r²SCAN+rVV10 gives CsRbNaAs [P-3m1] an average volume per atom of 37 A^3/atom.

r²SCAN gives Sr2Cu2AsP [P-6m2] an average volume per atom of 22 A^3/atom.

r²SCAN gives ZrTaFe2 [Fm-3m] an average volume per atom of 15 A^3/atom.

r²SCAN gives Sr3Zn2Ge4 [C2/m] an average volume per atom of 25 A^3/atom.

r²SCAN gives TlPdGaF6 [P312] an average volume per atom of 17 A^3/atom.

r²SCAN gives YMg2PaS6 [R3] an average volume per atom of 23 A^3/atom.

Measurements on SrCd2Sb2 (P-3m1) find a volume of 30.04 Å³/atom (diffraction). r²SCAN+rVV10 predicts that SrCd2Sb2 [P-3m1] has an average volume per atom of 30 A^3/atom.

r²SCAN predicts that Y3Pd2Ag [Cmmm] has an average volume per atom of 22 A^3/atom.

r²SCAN gives TiNb14Al [P4/mmm] an average volume per atom of 18 A^3/atom.

r²SCAN+rVV10 gives CsRb2Te2 [Cmcm] an average volume per atom of 48 A^3/atom.

r²SCAN gives Pd2Cu8Zn [P-1] an average volume per atom of 12 A^3/atom.

r²SCAN gives Y2ScAuC [P4/mmm] an average volume per atom of 21 A^3/atom.